Simulation summary

When Na<sub>2</sub>Be<sub>5</sub>P<sub>4</sub> (P-4m2) is calculated with DFT-PBE, the ΔH<sub>f</sub> is -0.37 eV/atom.
We ran hybrid DFT (HSE06) on LiSrAs (P213) and found that its computed minimum vertical gap between the valence and conduction bands is 2.25 eV.
When CaB4O7 (Pmn21) is calculated with hybrid DFT (HSE06), the computed minimum vertical gap between the valence and conduction bands is 8.90 eV, the density ρ is 3.34 g/cm³ and the decomposition energy ΔE<sub>d</sub> (compound minus competing phases) is 18 meV atom⁻¹.
When Li<sub>3</sub>Co<sub>4</sub>O<sub>8</sub> (R-3m) is calculated with r2SCAN+U, the magnetization M is 0.00 Bohr magnetons per atom.
We ran r2SCAN+rVV10 on KAg<sub>3</sub>BaS<sub>3</sub> (P-6c2) and found that its density ρ is 4.74 g/cm³, its decomposition energy ΔE<sub>d</sub> (compound minus competing phases) is 43 meV atom⁻¹ and its crystal binding energy relative to isolated atoms is 3.67 eV/atom.
When AgFeOBr<sub>2</sub> (P2<sub>1</sub>/m) is calculated with r2SCAN+U+rVV10, the density ρ is 5.23 g/cm³ and the decomposition energy ΔE<sub>d</sub> (compound minus competing phases) is 56 meV atom⁻¹.
We ran r2SCAN+rVV10 on Y<sub>3</sub>Th<sub>3</sub>O<sub>4</sub>Te<sub>10</sub> (Amm2) (treated as non-magnetic) and found that its ΔH<sub>f</sub> is -2.11 eV/atom.
We ran r2SCAN+U on MnMo<sub>2</sub>O<sub>7</sub> (C2/m) and found that its average volume per atom is 15.5 Å³ per atom.
When Rb<sub>2</sub>ZnSiS<sub>4</sub> (C2) is calculated with hybrid DFT (HSE06), the average volume per atom is 28.9 Å³ per atom.
When CuNiO<sub>2</sub> (C2/c) is calculated with DFT (r2SCAN), the density ρ is 6.80 g/cm³, the decomposition energy ΔE<sub>d</sub> (compound minus competing phases) is 37 meV atom⁻¹ and the crystal binding energy relative to isolated atoms is 4.48 eV/atom.
When Au(BF<sub>4</sub>)F (P4/n) is calculated with DFT (r2SCAN), the computed minimum vertical gap between the valence and conduction bands is 0.97 eV.
In the lab, GeO2 (phase not stated) shows a density of 4.3 g/cm³. In the lab, GeO2 (rutile, P42/mnm) shows a band gap of 4.68 eV (10 K, optical absorption). When GeO2 (I4/m) is calculated with hybrid DFT (HSE06), the computed minimum vertical gap between the valence and conduction bands is 5.05 eV, the density ρ is 5.12 g/cm³ and the decomposition energy ΔE<sub>d</sub> (compound minus competing phases) is 50 meV atom⁻¹.
When CaLuO<sub>2</sub>(NO<sub>2</sub>) (Cmm2) is calculated with hybrid DFT (HSE06), the average volume per atom is 14.4 Å³ per atom.
When CaRuCuGa (R3m) is calculated with DFT (r2SCAN), the magnetization M is 0.00 Bohr magnetons per atom.
When Ti4As3 (I-43d) is calculated with DFT (r2SCAN), the density ρ is 6.15 g/cm³, the crystal binding energy relative to isolated atoms is 4.90 eV/atom and the D(E<sub>F</sub>) is 0.837 per eV per atom.
We ran r2SCAN+D4 on AsHBr<sub>2</sub> (P2<sub>1</sub>) and found that its density ρ is 3.96 g/cm³ and its decomposition energy ΔE<sub>d</sub> (compound minus competing phases) is 26 meV atom⁻¹.